DFT results

Compound & Space group & Case & Theory & Remark & Highest zone-center phonon [cm⁻¹] & expt. \\
\hline
2H-WSSe & P63mc & (0001) biaxial strain, ε = +2% & r2SCAN+D3(BJ) & without LO-TO splitting & 415 & WSSe (Janus 2H-type monolayer, P3m1): highest zone-centre phonon 423 cm⁻¹ (monolayer, 10 K, Raman) \\